NbAgCo4 (F-43m), using the NbAgCu4 cell parameters / HSEsol / electronic density of states near the Fermi level (within about 0.2 eV) 0.524 states/eV per atom / electron spin polarization in an energy window around E_F -45.81 % / max. atomic spin moment m_s 2.044 μ_B
beta-Ga2O3 (C2/m), biaxial ε_∥ = -1%, (001) plane / r²SCAN (remark: without LO-TO splitting) / top zone-centre optical mode 768 cm-1 [lab value: unstrained Ga2O3 (beta, monoclinic, C2/m): highest zone-centre phonon 767.3 cm⁻¹ (293 K, polarized micro-Raman)]
InGa5Sb6 (P3m1), -1% biaxial strain in the (10-10) plane / r²SCAN (remark: without LO-TO splitting) / top zone-centre optical mode 225 cm-1
HfNiCuIn (F-43m) / PET-OMat-S (machine-learned potential) (remark: without LO-TO splitting) / top zone-centre optical mode 175 cm-1